First-principles data

Experimentally, unstrained CuRh2S4 (Fd-3m) has a band gap of 0 eV (a metal, no gap). DFT-HSE06 gives CuRh2S4 (copper rhodium sulfide) in Fd-3m (in the unit cell of CuRh2Se4) a calculated band-gap energy of 0.00 eV.

Experimentally, ZnV2O6 (C2/m) has a = 9.245, b = 3.528, c = 6.573 Å (powder XRD, on the paper's own axes). DFT-r2SCAN predicts that brannerite-type ZnV2O6 (remark: doubtful) has a unit-cell edge length c of 6.573 Å and a d_min(O–first shell) of 1.671 Å.

SevenNet-0 (machine-learned potential) predicts that Mn2Co5 in R-3m has a B0 of 315 GPa.

OFR2 gives HfTiSSe3 in Pm (sheared by +4.5% between the [010] and [100] axes) a D(E) averaged from about 0.2 eV below to about 0.2 eV above EF of 0.082 states/eV per atom.

PET-OMat-S (machine-learned potential) predicts that HfW3C2N2 in R-3m (remark: without LO-TO splitting) has an ω_max(Γ) of 624 cm⁻¹.

DFT-r2SCAN predicts that Ce2O2Cl5 in Cmmm (-0.75% isotropic strain within the (010) plane) has an a-axis lattice constant of 8.441 Å, a lattice parameter b of 13.97 Å, a unit-cell edge length c of 4.087 Å, a theoretical density of 3.372 g cm⁻³, an average nearest-neighbour interatomic distance of 2.462 Å and a d_min(Cl–first shell) of 2.777 Å.

DFT (LDA) predicts that 1T'-TaTe2 (at p = 1.5 GPa) has a D(E) averaged from about 0.2 eV below to about 0.2 eV above EF of 0.379 states/eV per atom.

DFT (LDA) gives Al3BAs4 in Cm (on the lattice of Ga3BAs4) a calculated smallest valence-to-conduction band gap at the same k-point of 0.965 eV.

r2SCAN+rVV10 predicts that FeSbO4 in I41md (+2.4% isotropic strain within the (001) plane) (remark: doubtful: the result may have an error that comes from the set-up or the analysis) has a highest spin magnetic moment among all atomic sites of 4.025 μB.

rev-vdW-DF2 predicts that WPt4S7Se3 in P3m1 has a formation enthalpy of -0.42 eV atom⁻¹.

PET-OMat-S (machine-learned potential) predicts that the Mg-Zn-La-In compound MgZnLa2In2 in Cmme has a formation enthalpy of -0.35 eV atom⁻¹.

DFT-r2SCAN predicts that Li3UO4 in Pmmm has a total magnetic moment per atom of 0.12 Bohr magnetons per atom.